Computed values

| Compound | Space group | System | observed | Functional | Remark | Result |
|---|---|---|---|---|---|---|
| Mg<sub>3</sub>RuPd<sub>2</sub>InGa<sub>2</sub> | No. 38 | - | - | r2SCAN+rVV10+SOC | - | theoretical energy band gap 0.00 eV |
| CoNi<sub>4</sub>Ag<sub>3</sub> | No. 65 | - | - | DFT-r2SCAN | - | E<sub>form</sub> 0.31 eV/atom |
| HfZrTi<sub>2</sub>Si<sub>8</sub> | No. 6 | +1.6% biaxial (100) strain at constant perpendicular cell length | - | DFT-r2SCAN | - | mean density of states in a window of roughly ±0.4 eV centred on E<sub>F</sub> 0.274 states/eV per atom; strain energy 7.320 meV/atom; average in-plane stress (σ<sub>xx</sub> + σ<sub>yy</sub>)/2 (tensile > 0) 4.775 GPa |
| Mg<sub>5</sub>Ni<sub>6</sub>Al | No. 71 | at the lattice parameters of Mg<sub>5</sub>Pt<sub>6</sub>Al | - | DFT-r2SCAN | - | average distance from each atom to its closest neighbor 2.630 angstrom; average distance from the Ni site to its first coordination shell 2.811 angstrom |
| ZrSn<sub>3</sub>S<sub>5</sub>Te<sub>3</sub> | No. 156 | - | - | TM | doubtful: it includes the strain energy of another functional's geometry | E<sub>form</sub> -0.61 eV/atom |
| Sn2BiSbTe5 | P1 | P1 order with 67% unlike pairs | - | DFT-r2SCAN | - | V/N 34.8 A^3/atom |
| FeIr<sub>2</sub>Ga<sub>3</sub> | No. 123 | - | - | PET-OMat-S (machine-learned potential) | without LO-TO splitting | highest optical phonon frequency at Γ 258 cm-1 |
| NiAs-type MgTe | No. 194 | -1% [1-100] uniaxial strain | unstrained MgTe (P63mc): volume 33.00 Å³/atom (diffraction) | DFT-PBEsol | - | V/N 25.7 A^3/atom |
| Pb3ZrTi2O9 | Cm | - | - | DFT-HSE06 | - | theoretical energy band gap 3.43 eV |
| RbAgSiH<sub>6</sub> | No. 149 | - | - | PBEsol+D3(BJ) | - | theoretical energy band gap 0.00 eV |
| Ba<sub>4</sub>IrO<sub>6</sub> | No. 167 | - | - | DFT-HSE06 | - | theoretical energy band gap 1.15 eV |
| Ca<sub>2</sub>Co<sub>3</sub>Zn | No. 166 | - | - | SevenNet-0 (machine-learned potential) | - | E<sub>form</sub> 0.01 eV/atom |
| Ti<sub>3</sub>S | No. 182 | at the lattice parameters of Zr<sub>3</sub>S | - | SevenNet-0 (machine-learned potential) | doubtful: it relaxed to a cell whose proportions differ from the given one's by over 8% | bulk elastic modulus 28 GPa |
| Ba<sub>2</sub>MgSeO<sub>6</sub> | No. 225 | - | - | DFT-PBEsol | - | bulk elastic modulus 130 GPa |
| L12-ordered Au<sub>3</sub>Cu | - | -1% (111) biaxial strain | unstrained Au3Cu (Pm-3m): volume 15.76 Å³/atom (diffraction) | DFT-r2SCAN | - | V/N 16.1 A^3/atom |
| La<sub>12</sub>Sn<sub>3</sub>Al | No. 123 | - | - | r2SCAN+SOC | - | E<sub>form</sub> -0.47 eV/atom |
| TaNb<sub>2</sub>Ru<sub>8</sub>Co | No. 8 | - | - | SCAN | - | mean density of states in a window of roughly ±0.4 eV centred on E<sub>F</sub> 1.080 states/eV per atom |
| Ni<sub>5</sub>AlSe<sub>2</sub> | No. 139 | +2.25% biaxial (001) strain at constant perpendicular cell length | - | r2SCAN+D3(BJ) | - | average distance from each atom to its closest neighbor 2.354 angstrom; smallest first-neighbour distance of aluminum 2.488 angstrom; longest Al bond length in the first coordination shell 2.558 angstrom |
| CaRhSe3 | No. 63 | +2% biaxial strain parallel to (001) | - | DFT-r2SCAN | - | V/N 21.5 A^3/atom |
| Ba<sub>2</sub>VO<sub>4</sub> | No. 139 | - | - | DFT-r2SCAN | - | single-crystal elastic constant C44 33.95 GPa; largest local magnetic moment (spin contribution) 0.847 Bohr magnetons; ν (Hill average) 0.280; polycrystalline longitudinal elastic wave velocity v<sub>l</sub> 5.209 km s⁻¹; polycrystalline transverse sound velocity 2.880 km s⁻¹; Debye temperature from elastic wave velocities 386.0 K |
| Pb<sub>3</sub>SnSeTe<sub>2</sub>S | No. 25 | -0.8% (001) biaxial strain | - | PET-OMAD-S (machine-learned potential) | - | V/N 29.5 A^3/atom |
| Ge4Sb2S7 | R-3m | -3% uniaxial strain along [1-100] | - | rev-vdW-DF2 | - | theoretical energy band gap 0.20 eV |
| Cu<sub>2</sub>CdSiTe<sub>4</sub> | No. 40 | - | - | DFT-PBEsol | - | V/N 27.4 A^3/atom |
| Sc<sub>2</sub>CuGe<sub>3</sub> | No. 187 | - | - | DFT-PBEsol | without LO-TO splitting | highest optical phonon frequency at Γ 268 cm-1 |